DFT results

formula	symmetry	system	experimental value	functional	calculated Eg [eV]
zinc-blende BP	F-43m	on the r2SCAN structure	band gap 2.0 eV (adamantine, 300 K)	DD-RSH-CAM	1.95
Cs3Sb2Br9	P-3m1	on the r2SCAN+rVV10 structure	optical gap 2.5 eV (layered vacancy-ordered perovskite, powder, UV-vis reflectance)	PBE0	3.02
zinc indium telluride (ZnIn2Te4)	#82	-	band gap 1.4 eV (roughly, a direct gap, at an unstated temperature, by optical absorption)	PBE0	2.32
ScAlO3 perovskite	Pnma	-	-	HSE06+D3	6.66
FeSO4	Pnma	-	-	PBE0	4.87
Bi6Cu3S10I	Pnma	on the r2SCAN structure	-	LC-ωPBE	5.60
SbSeI	Pnma	on the r2SCAN+rVV10 structure	band gap 1.7 eV (powder, diffuse reflectance)	HISS	2.24
double perovskite Ca2AlTaO6	-	-	-	PBE+D3	4.31